At the DFT-HSE06 level, the (111) surface plane of vacancy-ordered double perovskite Rb2ZrCl6 (11.7 Å thick layer) shows a calculated direct gap E_g,dir of 5.094 eV.
According to HSE12, a sheet of SbSeCl (P3m1) (1 layer) has a calculated direct gap E_g,dir of 2.562 eV.
At the DFT-HSE06 level, the (110) surface plane of RbBaHgBi (F-43m) (8.9 Å thick layer) shows a calculated direct gap E_g,dir of 0.645 eV.
According to HISS, the (11-20) surface of RbLi2YCl6 (R-3) (13.0 Å film) has a calculated direct gap E_g,dir of 6.756 eV.
According to DFT (LDA), the (010) surface plane of Cs2AgNbS4 (Fddd) (7.0 Å thick layer) has a calculated direct gap E_g,dir of 2.258 eV.
At the DFT-HSE06 level, LiBiF4 (I4_1/a) shows a calculated direct gap E_g,dir of 6.541 eV.
At the rVV10 level, a free-standing 2D crystal of InSb5Te9 (Cm) (2 monolayers) shows a calculated direct gap E_g,dir of 0.371 eV.
At the HISS level, the (100) surface of In4PAs3 (Pmn21) (8.5 Å film) shows a calculated direct gap E_g,dir of 1.846 eV.
At the DFT-HSE06 level, KBiSTe (R3m) shows a calculated direct gap E_g,dir of 2.060 eV.
At the HISS level, the (11-20) surface plane of RbSnInCl6 (P312) (14.1 Å thick layer) shows a calculated direct gap E_g,dir of 4.678 eV.
According to HISS+SOC, the (001) surface plane of TlCO2H (Pnna) (8.7 Å thick layer) has a calculated direct gap E_g,dir of 4.413 eV.
According to DFT-HSE06, a (010)-oriented film of Al2Si2O7 (ca. 12 Å thick, in the ordered crystal's own setting, outermost Al sites occupied by Ga) has a calculated direct gap E_g,dir of 5.944 eV.
According to DFT-HSE06, the (100) surface plane of SnSi3 (Pmmn) (d_slab = 6.0 Å, hydrogen termination) has a calculated direct gap E_g,dir of 2.127 eV.
According to DFT-HSE06, the (110) surface plane of CuSbTe (Pnma) (8.2 Å thick layer) has a calculated direct gap E_g,dir of 1.250 eV.
At the DFT-HSE06 level, the (311) surface of CaF2 (Fm-3m) (21.2 Å film) shows a calculated direct gap E_g,dir of 7.615 eV. Experiment gives bulk CaF2 (Fm-3m) a smallest direct gap of 12.1 eV (far-UV reflectance).
According to HSE12, the (100) surface plane of wurtzite-derived Mg2SbN3 (Cmc2_1) (15.4 Å thick layer) has a calculated direct gap E_g,dir of 3.126 eV.
According to DFT-PBEsol, the (010) surface plane of Tl2Se3 (C2/c) (12.6 Å thick layer) has a calculated direct gap E_g,dir of 0.703 eV.
At the DFT-HSE06 level, the (110) surface of LiCl (P42/mnm) (11.6 Å film) shows a calculated direct gap E_g,dir of 5.222 eV. In the lab, bulk LiCl (NaCl structure, Fm-3m) shows a band gap of 9.4 eV.
According to DFT-HSE06, Li2BaGeO4 (I-42m) has a calculated direct gap E_g,dir of 5.723 eV.
At the mBEEF level, a free-standing 2D crystal of Zr4S5SeTe2 (Pm) (1-layer) shows a calculated direct gap E_g,dir of 0.407 eV.
At the DFT (LDA) level, BaTlAs (P3m1) shows a calculated direct gap E_g,dir of 1.024 eV.
According to sX-LDA, the (010) surface plane of Al2Te3 (Cc) (6.3 Å thick layer) has a calculated direct gap E_g,dir of 1.513 eV. As measured, bulk Al2Te3 (hexagonal, P63mc) has a band gap of 2.3 eV.
At the DFT-HSE06 level, the (010) surface of Ba3NF3 (P21/m) (4.0 Å film) shows a calculated direct gap E_g,dir of 1.684 eV.
At the DFT-PBEsol level, the (010) surface plane of Y2ScAlN4 (C2/m) (6.5 Å thick layer) (remark: doubtful: the cells may differ in a second way, such as a distortion that only some of them made, so their differences needn't come from the stated change) shows a calculated direct gap E_g,dir of 1.121 eV.
At the optB88-vdW level, the (11-20) surface plane of CsYCdBr6 (P312) (10.7 Å thick layer) shows a calculated direct gap E_g,dir of 3.039 eV.
According to DFT-HSE06, a (100)-oriented film of Mg2TaN3 (~10 Å slab cut parallel to the {11-20} planes of the hexagonal parent structure) has a calculated direct gap E_g,dir of 4.007 eV.
According to r2SCAN+rVV10, Pb3CdS4 (Imm2) has a calculated direct gap E_g,dir of 1.500 eV.
At the HSE06+D3(BJ) level, Hf2ZrSn2S10 (Cm) shows a calculated direct gap E_g,dir of 1.771 eV and a reciprocal of the direction-averaged inverse hole effective mass of 0.776 m_0.
According to HISS, the (100) surface of stannite CuZn2InS4 (I-42m) (8.1 Å film) has a calculated direct gap E_g,dir of 2.808 eV.
At the DFT-HSE06 level, Cs2PbCl2At2 (I4/mmm) shows a calculated direct gap E_g,dir of 3.051 eV and a reciprocal of the direction-averaged inverse hole effective mass of 0.793 m_0.
At the DFT (LDA) level, the (010) surface plane of Ga2Si2O7 (P2_1/c) (9.4 Å thick layer) shows a calculated direct gap E_g,dir of 2.487 eV.
At the DFT-PBEsol level, the (11-20) surface plane of LiBaP (P-6m2) (8.7 Å thick layer) shows a calculated direct gap E_g,dir of 0.550 eV.